DFT results

Crystal; Symmetry; System; Functional; V/N [Å³ per atom]; experimental value
A15 PdV3; -; -; HSE12; 13; volume = 14.07 Å³/atom (diffraction)
rock-salt CZr; No. 225; -; HSE03; 13; volume = 12.98 Å³/atom (298 K, diffraction)
In2SeS; Pmn21; 2 + 2 superlattice; DFT-r2SCAN; 26; -
As4BeHgSi2; No. 82; -; DFT-r2SCAN; 21; -
NiPdSi; P4/nmm; -; PET-OMat-S (machine-learned potential); 13; -
CoFeP2Sr; No. 119; -; SOGGA; 16; -
SSe2Sn2TeZn2; No. 156; m/n superlattice, m = 2, n = 2; rev-vdW-DF2; 28; -
PS2Sc3; No. 71; -; DFT-PBEsol; 17; -